{"formula": "zircon scandium vanadate", "xc": "r2SCAN meta-GGA", "adhesion work on the Ag(001) surface (r2SCAN meta-GGA) [J/m^2]": 0.33, "specific interfacial energy in contact with silver (001) using the r2SCAN functional [J/m^2]": 1.31, "wetting ratio Wad/2γ with Ag(001) (r²SCAN)": 0.17}
{"formula": "1L-MoTeSe/1L-PtSeS", "xc": "r2SCAN+rVV10 with HSE06 band edges", "conduction band step from PtSeS to MoTeSe [eV]": 0.365}
{"formula": "Mg3Sn on amorphous SiO2", "xc": "r2SCAN meta-GGA", "remark": "a learned potential made the glass", "effective workfunction Φ_eff [eV]": 3.65, "workfunction of the detached gate metal [eV]": 3.52}
{"formula": "Pnnm nickel diantimonide (010) with a P63/mmc hafnium (10-10) overlayer", "xc": "r2SCAN+rVV10", "ideal work of separation [J/m^2]": 3.48, "shortest nearest-neighbor distance across the interface [angstrom]": 2.68, "contact potential difference Φ(Hf) − Φ(NiSb2) [eV]": -0.695}
{"formula": "Im-3m molybdenum (110) with a Pm-3m ScPd3 (100) overlayer, lattice match 3", "xc": "r2SCAN+rVV10", "ideal work of separation [J/m^2]": 4.16, "shortest nearest-neighbor distance across the interface [angstrom]": 2.50, "contact potential difference Φ(ScPd3) − Φ(Mo) [eV]": 0.132}
{"formula": "intermetallic TaCo4Ga3", "sg": "#139", "xc": "r2SCAN meta-GGA", "shear modulus [GPa]": 98, "Young's modulus [GPa]": 251}
{"formula": "brannerite-type cadmium metavanadate", "sg": "#12", "xc": "r2SCAN meta-GGA", "volume [Å^3/atom]": 11.9, "observed": "volume = 12.01 Å³/atom (diffraction)"}
{"formula": "I-42d copper indium diselenide (101) covered by P42/mnm magnesium hydride (110)", "xc": "r2SCAN+rVV10 with HSE06 band edges", "valence band step from CuInSe2 to MgH2 [eV]": -2.33, "conduction band step from CuInSe2 to MgH2 [eV]": 1.81}
{"formula": "P21/m zirconium trisulfide (001) with a F-43m silicon carbide (110) overlayer", "xc": "r2SCAN+rVV10", "ideal work of separation [J/m^2]": 0.974, "shortest nearest-neighbor distance across the interface [angstrom]": 1.84, "interface dipole [eV]": -0.268}
{"formula": "F-43m boron arsenide (110) covered by Pnma SrCaSi (001)", "xc": "r2SCAN+rVV10 with HSE06 band edges", "valence band step from BAs to SrCaSi [eV]": 0.188, "conduction band step from BAs to SrCaSi [eV]": -0.725}
{"formula": "I-42d silver aluminum selenide (101) with a Fm-3m gold (100) overlayer, lattice match 4", "xc": "r2SCAN+rVV10", "remark": "this method failed a lab check: work of separation", "ideal work of separation [J/m^2]": 1.19}
{"formula": "P42/mnm magnesium fluoride (100) with a Cc gallium(III) selenide (010) overlayer", "xc": "r2SCAN+rVV10", "ideal work of separation [J/m^2]": 0.181, "shortest nearest-neighbor distance across the interface [angstrom]": 2.20, "interface dipole [eV]": 0.0314}
{"formula": "Pmmm potassium aurate (010) with a Fm-3m iridium (100) overlayer", "xc": "r2SCAN+rVV10", "remark": "this method failed a lab check: work of separation", "ideal work of separation [J/m^2]": 0.445}
{"formula": "PtSTe on WTe2", "xc": "HSE06 with r2SCAN's spin-orbit shift", "calculated Eg(WTe2) [eV]": 1.14, "calculated Eg(PtSTe) [eV]": 1.23}
{"formula": "Ibam V6Si5 (010) with a P63/mmc magnesium (10-11) overlayer", "xc": "r2SCAN+rVV10", "ideal work of separation [J/m^2]": 2.30, "shortest nearest-neighbor distance across the interface [angstrom]": 2.62, "contact potential difference Φ(Mg) − Φ(V6Si5) [eV]": -0.948}
{"formula": "P63/mmc magnesium (10-10) with a P63/mmc nickel antimonide (10-10) overlayer", "xc": "r2SCAN+rVV10", "ideal work of separation [J/m^2]": 1.85, "shortest nearest-neighbor distance across the interface [angstrom]": 2.70, "contact potential difference Φ(NiSb) − Φ(Mg) [eV]": 1.18}
{"formula": "BaO-terminated barium titanate (001)/silver (001) interface", "xc": "r2SCAN+rVV10 with HSE06 band edges", "n-type Schottky barrier height [eV]": 2.12}
{"formula": "Fm-3m magnesium oxide (100) with a Fm-3m lanthanum monosulfide (100) overlayer, lattice match 2", "xc": "r2SCAN+rVV10", "shortest nearest-neighbor distance across the interface [angstrom]": 2.68, "interface dipole [eV]": 0.179}
{"formula": "Sc4C2S", "sg": "#63", "xc": "r2SCAN meta-GGA", "relative mass increase Δm/m0 for the first Al uptake step [%]": 4.0}
{"formula": "Fm-3m Pt(111) on Cmcm TaB(111)", "xc": "r2SCAN+rVV10", "ideal work of separation [J/m^2]": 5.00, "shortest nearest-neighbor distance across the interface [angstrom]": 2.08, "contact potential difference Φ(Pt) − Φ(TaB) [eV]": 1.45}
{"formula": "I222 Ag2BaSnS4 (001) covered by P-4m2 HgCdTe2 (100) [zincblende (110)]", "xc": "r2SCAN+rVV10 with HSE06 band edges", "valence band step from Ag2BaSnS4 to HgCdTe2 [eV]": -0.0579, "conduction band step from Ag2BaSnS4 to HgCdTe2 [eV]": -0.946}
{"formula": "F-43m cadmium sulfide (110) with an Im-3m iron (110) overlayer", "xc": "r2SCAN+rVV10", "remark": "this method failed a lab check: work of separation", "ideal work of separation [J/m^2]": 2.02}
{"formula": "P-4m2 HgCdTe2 (100) [zincblende (110)] covered by I4mm BST50 (100) [perovskite (110)]", "xc": "r2SCAN+rVV10 with HSE06 band edges", "valence band step from HgCdTe2 to BaSrTi2O6 [eV]": -2.58, "conduction band step from HgCdTe2 to BaSrTi2O6 [eV]": 0.293}
{"formula": "ML WSSe (S side down) contacted by tungsten (110)", "xc": "r2SCAN+rVV10", "unrelaxed work of separation W_sep [J/m^2]": 1.61, "sheet-to-surface distance [angstrom]": 2.39, "WF of the contact [eV]": 5.02, "sheet-induced vacuum level shift [eV]": -1.08}
{"formula": "P6/mmm LaGa2 (10-11)/I-42d copper aluminum ditelluride (110) interface", "xc": "r2SCAN+rVV10 with HSE06 band edges", "remark": "this method failed a lab check: a barrier's change between two metals on one substrate", "n-type Schottky barrier height [eV]": 1.58, "p-type Schottky barrier height [eV]": 0.534}
{"formula": "alumina with an Al3Ga overlayer", "xc": "r2SCAN meta-GGA", "remark": "a learned potential made the glass; this method failed a lab check: effective work function on HfO₂", "effective workfunction Φ_eff [eV]": 3.77}
{"formula": "LaMg6Ge2", "sg": "C2/m", "xc": "r2SCAN meta-GGA", "D_calc [g/cc]": 3.52, "decomposition energy ΔEd (compound minus competing phases) [meV atom⁻¹]": 111, "energy of cohesion [eV atom⁻¹]": 2.70, "density of states at the Fermi level [per eV per atom]": 0.35}
{"formula": "yttrium orthovanadate (110)/iridium (111) interface", "xc": "r2SCAN+rVV10", "remark": "this method failed a lab check: a work of adhesion's change between two substrates", "ideal work of separation [J/m^2]": 1.02, "work of adhesion (limited to the metal's work of cohesion) [J/m^2]": 1.02, "contact angle [°]": 130}
{"formula": "Im-3m vanadium (110)/P63/mmc tungsten diselenide (0001) interface", "xc": "r2SCAN+rVV10 with HSE06 band edges", "remark": "this method failed a lab check: a barrier's change between two metals on one substrate", "n-type Schottky barrier height [eV]": 0.628, "p-type Schottky barrier height [eV]": 0.787}
{"formula": "InP/In0.625Al0.375P on In0.8125Al0.1875P(001)", "xc": "HSE06 + spin-orbit coupling", "conduction band step from InP to In0.625Al0.375P [eV]": 0.507, "valence band step from In0.625Al0.375P to InP [eV]": 0.187, "calculated Eg(InP) [eV]": 1.41, "calculated Eg(In0.625Al0.375P) [eV]": 2.10}
{"formula": "In3Zr on amorphous ZrO2", "xc": "r2SCAN meta-GGA", "remark": "a learned potential made the glass", "workfunction of the detached gate metal [eV]": 3.77, "unrelaxed work of separation [J/m^2]": 1.22}
{"formula": "InP1−xSbx (x = 0.4375)–In0.125Al0.5625Ga0.3125Sb heterointerface, strained to In0.125Al0.875Sb (001)", "xc": "HSE06 + spin-orbit coupling", "conduction band step from InP0.5625Sb0.4375 to In0.125Al0.5625Ga0.3125Sb [eV]": 0.897, "valence band step from In0.125Al0.5625Ga0.3125Sb to InP0.5625Sb0.4375 [eV]": -0.154, "calculated Eg(InP0.5625Sb0.4375) [eV]": 0.455, "calculated Eg(In0.125Al0.5625Ga0.3125Sb) [eV]": 1.20}